DFT results

| Compound | Symmetry | Case | Theory | Remark | Result | measured |
|---|---|---|---|---|---|---|
| Bi2O2Se | C2/c | - | HSE06 | - | volume 20.4 Å³ per atom | Bi2O2Se (I4/mmm): volume 18.49 Å³/atom (diffraction) |
| Ti$_5$VRh$_6$ (010) surface | Immm, No. 71 | 10.3 Å film | PBEsol | - | net magnetic moment 0.10 μB per atom | - |
| In | I4/mmm | Li substituting for In, 1 in 32 | PBEsol | - | mean distance from the doped site to its 12 nearest neighbours 3.235 Å; change in volume per atom -1.242 % | - |
| Nb$_5$Si$_3$ (pentaniobium trisilicide) | Fmmm, No. 69 | In-for-Si substitution (In$_{\mathrm{Si}}$) (site 3 of 3), 1 in 12 | r²SCAN+SOC | doubtful: it includes the strain energy of another functional's geometry | substitution energy 3.03 eV | - |
| MoSi2-type Ti2Pd | I4/mmm | Ag substituting for Pd, 1 in 9 | r²SCAN | - | substitution energy 1.53 eV | - |
| Ca$_2$MgCu$_3$Sn$_4$ | C222, No. 21 | Ni-for-Cu substitution (Ni$_{\mathrm{Cu}}$) (8-fold site), 1 in 9 | optB88-vdW | doubtful: it includes the strain energy of another functional's geometry | substitution energy -0.06 eV | - |
| L12 PtNi$_3$ | - | Fe-for-Pt substitution (Fe$_{\mathrm{Pt}}$), 1 in 8 | PBEsol | - | substitution energy 0.09 eV | - |
| ZrMn$_2$B$_2$ (100) surface | I4/mmm, No. 139 | 8.4 Å film | PBEsol+DMFT | - | largest lasting moment of a d shell in the paramagnet 3.381 μB; largest instantaneous moment of a d shell 3.566 μB | - |
| KNaTl$_2$O$_2$ | Cm, No. 8 | - | HISS | - | mean electron effective mass 0.42 electron masses | - |
| MnRh2S4 | I41/amd | - | PBEsol+DMFT | - | largest lasting moment of a d shell in the paramagnet 4.684 μB; largest instantaneous moment of a d shell 4.721 μB | - |
| Sc$_4$ZnC$_2$Bi (11$\bar{2}$0) surface | P$\bar{6}$m2, No. 187 | 8.4 Å film | r²SCAN+rVV10 | - | work function 2.93 eV | - |
| HfTi$_2$Si$_2$ (100) surface | P4/mbm, No. 127 | 10.3 Å film | r²SCAN+SOC | - | surface energy 2.53 J/m² | - |